formula; space group; system; functional; remark; result; measured
molybdenum telluride (MoTe2); -; Se substitutional on Te (SeTe) in a sheet, 1 of 24 replaced; GGA-PBE; doubtful: it includes the strain energy of another functional's geometry; substitution energy E_sub -0.6 eV; -
vanadium oxide (VO2); -; slab cut parallel to the (100) plane, around 9 Å in thickness; GGA-PBE; -; "a-axis length 2.843 Å; lattice constant b 4.587 Å; average nearest-neighbor distance ⟨dNN⟩ 1.840 Å; z_max − z_min of the atomic positions 8.832 Å"; -
iridium telluride (IrTe2); C2/m; (001) slab, 8.8 Å slab; GGA-PBEsol; -; γ_surf 0.9 J/m^2; -
ordered Sb2S1.5Te1.5; C2/m; -; PET-MAD-S 1.6 (machine-learned potential); -; volume 30 Å^3/atom; -
MgAl; Fd-3m; (001) surface, 4.2 Å film; MEAM (force field); -; γ_surf 0.7 J/m^2; -
dhcp Co; -; -; GGA-PBE; -; volume 11 Å^3/atom; Co (Fm-3m): volume = 11.17 Å³/atom (diffraction)
TiV3O8; Cm; -; HSE03; -; net spin moment 0.2 μ_B/atom; -
lithium antimonide (Li3Sb); Pm-3m; (111) slab, 11.8 Å slab; DFT-LDA; -; E_vac − EF 4.1 eV; -
anti-CdI2-type Ta2C; -; P substitutional on C (PC), 1 of 9 replaced; r²SCAN; -; "a-axis length 3.147 Å; lattice parameter c 4.970 Å; average of the 6 shortest interatomic distances from the doping site 2.332 Å; lattice volume change on a per-atom basis 2.700 %"; -
K3B2Ta2NbO12; Amm2; neutral vacancy on the O sublattice (VO) (site 4 of 7), 40-atom cell, chemical potentials of the pure elements; MACE-MPA-0 (machine-learned potential); -; defect formation energy 5.0 eV; -
chalcopyrite BeSnAs2; -; (110) slab, 15.8 Å slab; r2SCAN+rVV10; -; ionisation energy 5.1 eV; -
tungsten iron boride (WFe2B3); Amm2; neutral vacancy on the W sublattice (VW), 36-atom cell, chemical potentials of the pure elements; MACE-MPA-0 (machine-learned potential); -; defect formation energy 2.0 eV; -
Pd3P2S8; P-3m1; Sn substitutional on P (SnP), 1 of 4 replaced; GGA-PBE; doubtful; "total magnetic moment per cell 0.000 μB; maximum local spin moment 0.000 μB"; -
KAgSb2S4; C2; -; MACE-MPA-0 (machine-learned potential); -; volume 30 Å^3/atom; -
C11b NbSi2; I4/mmm; (001) slab, 4.1 Å slab; PW91; -; D(E) averaged from about 0.2 eV below to about 0.2 eV above EF 0.735 states/eV per atom; -
MgFeB4; P6/mmm; -; GGA-PBE; -; lowest q = 0 optical phonon frequency ν_opt (minus sign if imaginary) 180.4 cm^-1; -